Simulation summary

compound; space group; case; expt.; method; result
Zr6IrGa2; #189; -; -; r2SCAN; magnetic moment per atom 0.00 μB/atom
GeV2O7; Pa-3; -; -; r²SCAN+U; "G-modulus 42 GPa; Young's modulus of elasticity 102 GPa"
Hf11Al3B16; #164; -; -; r2SCAN; "crystal density 10.31 g/cm³; signed distance to the hull of all other phases (positive above) 48 meV/atom; cohesive energy per atom 6.90 eV per atom; DOS(EF) 0.16 per eV per atom"
BaNb2WO6; #38; NM calculation; -; r2SCAN; theoretical electronic band gap 1.69 eV
TlSnNb2S4; #164; -; -; r²SCAN+rVV10; "crystal density 6.40 g/cm³; signed distance to the hull of all other phases (positive above) 50 meV/atom; cohesive energy per atom 4.96 eV per atom; DOS(EF) 0.33 per eV per atom"
Ru2NbSn; I4/mmm; -; -; r2SCAN; bulk elastic modulus 233 GPa
half-Heusler LiGaSn(110) slab; -; -; -; r2SCAN; WF 4.19 eV
Al2SiS2; R-3m; -; -; r²SCAN+D4; formation energy per atom -0.80 eV per atom
Y3S4; #139; -; -; r2SCAN; "crystal density 3.95 g/cm³; signed distance to the hull of all other phases (positive above) 37 meV/atom; cohesive energy per atom 5.80 eV per atom; DOS(EF) 0.23 per eV per atom"
Gd2W4O15; #14; -; -; r2SCAN; "crystal density 6.24 g/cm³; signed distance to the hull of all other phases (positive above) 24 meV/atom; cohesive energy per atom 6.64 eV per atom"
Co3Ni2Pt; #5; -; -; r2SCAN; formation energy per atom -0.04 eV per atom
TiO2; #12; start: r²SCAN; TiO2 (phase not stated): band gap = 3.03 eV (0 K, direct); GW (G0W0@r²SCAN); theoretical electronic band gap 3.97 eV
Ca15OsO16; Cmcm; -; -; r2SCAN; "crystal density 4.06 g/cm³; signed distance to the hull of all other phases (positive above) 93 meV/atom; cohesive energy per atom 5.64 eV per atom"
BiTi2Ta(PO4)6; #146; -; -; r²SCANh; mean atomic volume 13.6 Å^3/atom
C40 TaSi2; P6422; -; formation enthalpy = -116 kJ/mol (298.15 K); r2SCAN; formation energy per atom -0.46 eV per atom
AgHgVO4; #43; -; -; G0W0 with the Bethe-Salpeter equation (from r²SCAN); lowest direct exciton energy (G0W0+BSE) 2.53 eV
Mn3Ga4(010) slab; #12; -; -; r2SCAN; surface energy γ 1.16 J/m2
TmLu3Al8; #47; -; -; r²SCAN, from the Fermi surface; ⟨ħω_p⟩ 4.90 eV
Ga2O3; C2/c; -; Ga2O3 (C2/m): volume = 10.44 Å³/atom (273 K, diffraction); HSE06; mean atomic volume 10.4 Å^3/atom
Ta4CN3; #194; -; -; PBEsol; formation energy per atom -1.15 eV per atom
Y4PoTe5; #8; -; -; r²SCAN+rVV10; "crystal density 5.72 g/cm³; signed distance to the hull of all other phases (positive above) 1 meV/atom; cohesive energy per atom 4.86 eV per atom"
LiGaS2; #122; -; -; r²SCAN, without spin-orbit coupling, over all directions; electron effective mass m* 0.41 m₀
MgCr2O7; #205; -; -; r2SCAN; "G-modulus 23 GPa; Young's modulus of elasticity 58 GPa"
Na3Hf3W8N16; P-3m1; -; -; r²SCAN+rVV10; formation energy per atom -0.91 eV per atom
Mg12Sb6ON17; #1; -; -; r²SCANh; magnetic moment per atom 0.00 μB/atom
Cs4Fe5Ge4Si3O24; P-1; -; -; r²SCAN+U; mean atomic volume 17.4 Å^3/atom
Ba2As7I; #198; -; -; r2SCAN; formation energy per atom -0.82 eV per atom
P4O6; Cmcm; -; -; r2SCAN; magnetic moment per atom 0.00 μB/atom
Mn3Si5; #118; -; -; r2SCAN; mean atomic volume 11.9 Å^3/atom
GaCrSe3; P31c; -; -; HSE06; theoretical electronic band gap 1.65 eV
ordered Mg0.5Cd0.5Te; #166; -; -; r²SCAN+rVV10; magnetic moment per atom 0.00 μB/atom
La2NiO4; P42/ncm; -; -; r²SCAN+U; magnetic moment per atom 0.00 μB/atom